(110)-oriented Nb2IrPd surface in P4/mmm, 4.0 Å film / HSE (remark: doubtful) / density of electronic states g(E) within roughly 0.2 eV on either side of the Fermi level: 0.918 states/eV per atom
SrLaCu2As2 in P-3m1 / r2SCAN+SOC / density of electronic states g(E) within roughly 0.2 eV on either side of the Fermi level: 0.328 states/eV per atom
(110)-oriented CaZn surface in Pm-3m, 10.2 Å film / GGA-PBEsol / density of electronic states g(E) within roughly 0.2 eV on either side of the Fermi level: 0.833 states/eV per atom
(001)-oriented AuAg surface in Pmma, 20.0 Å film / HSE / density of electronic states g(E) within roughly 0.2 eV on either side of the Fermi level: 0.225 states/eV per atom
(001)-oriented Ca2AgGaN surface in P21/m, 14.7 Å film / HSE / density of electronic states g(E) within roughly 0.2 eV on either side of the Fermi level: 0.275 states/eV per atom
Mn3Sn in P63/mmc / r²SCAN / density of electronic states g(E) within roughly 0.2 eV on either side of the Fermi level: 0.795 states/eV per atom / spin polarization near EF: -54.29 % / largest local spin magnetic moment μ_spin: 3.856 Bohr magnetons; vs experiment: ordered moment = 3 μB (for Mn, by neutron diffraction)
Y3Au2Zn in P4/mmm, (110) surface, 5.0 Å film / HSEsol / density of electronic states g(E) within roughly 0.2 eV on either side of the Fermi level: 0.821 states/eV per atom
Ca2Mg3La in P4/mmm, (110) surface, 11.0 Å film / HSE12s / density of electronic states g(E) within roughly 0.2 eV on either side of the Fermi level: 0.859 states/eV per atom
Co3Zn2Ge2 in R-3m / GGA-PBEsol / density of electronic states g(E) within roughly 0.2 eV on either side of the Fermi level: 0.671 states/eV per atom / G_Hill: 71.48 GPa / E_VRH: 187.4 GPa / C11: 300.3 GPa / C12: 148.3 GPa / C13: 92.88 GPa
V5Cr in Cmmm / TM / density of electronic states g(E) within roughly 0.2 eV on either side of the Fermi level: 1.394 states/eV per atom
TaMoSi2C4 in P3m1 / r²SCAN / density of electronic states g(E) within roughly 0.2 eV on either side of the Fermi level: 0.396 states/eV per atom
NbMoS3Se in Pm, atomically thin sheet, 1 layer / HSE03 / density of electronic states g(E) within roughly 0.2 eV on either side of the Fermi level: 0.396 states/eV per atom
RhCu2Al3 in P4/mmm / rev-vdW-DF2 / density of electronic states g(E) within roughly 0.2 eV on either side of the Fermi level: 0.357 states/eV per atom
(110)-oriented CsCl-type ScZn surface, 7.0 Å film / r²SCAN / density of electronic states g(E) within roughly 0.2 eV on either side of the Fermi level: 0.945 states/eV per atom
CuIn, thin film exposing the (10-10) face, about 11 Å thick / optB86b-vdW / density of electronic states g(E) within roughly 0.2 eV on either side of the Fermi level: 0.425 states/eV per atom
(110)-oriented ZrTi3Nb3 surface in P21/m, 7.7 Å film / rMS-RPBEl / density of electronic states g(E) within roughly 0.2 eV on either side of the Fermi level: 1.350 states/eV per atom
(010)-oriented Pd2PtGe2 surface in Cmc21, 6.8 Å film / HSE / density of electronic states g(E) within roughly 0.2 eV on either side of the Fermi level: 0.298 states/eV per atom
(110)-oriented Pt3CuAl2 surface in P4/mmm, 8.0 Å film / r²SCAN / density of electronic states g(E) within roughly 0.2 eV on either side of the Fermi level: 0.374 states/eV per atom
Sc4Ru2PdGa in R-3m, (11-20) surface, 6.8 Å film / WC / density of electronic states g(E) within roughly 0.2 eV on either side of the Fermi level: 0.702 states/eV per atom
(11-20)-oriented Np2NSb surface in R-3m, 10.0 Å film / DFT-LDA / density of electronic states g(E) within roughly 0.2 eV on either side of the Fermi level: 2.976 states/eV per atom / spin polarization near EF: 75.18 %
Hf3VS2Se6 in Cm, sheet, 1 layer / r2SCAN+D3(BJ)-ATM / density of electronic states g(E) within roughly 0.2 eV on either side of the Fermi level: 0.199 states/eV per atom / spin polarization near EF: 76.25 % / largest local spin magnetic moment μ_spin: 1.273 Bohr magnetons
rock-salt InSe in Fm-3m, (001) surface, 11.6 Å film / TASK / density of electronic states g(E) within roughly 0.2 eV on either side of the Fermi level: 0.376 states/eV per atom
Fe2PtPd in P4/mmm / GAM / density of electronic states g(E) within roughly 0.2 eV on either side of the Fermi level: 0.670 states/eV per atom / spin polarization near EF: -59.19 % / largest local spin magnetic moment μ_spin: 3.129 Bohr magnetons
(11-20)-oriented ZrPtGe surface in P63mc, 6.4 Å film / GGA-PBEsol / density of electronic states g(E) within roughly 0.2 eV on either side of the Fermi level: 0.899 states/eV per atom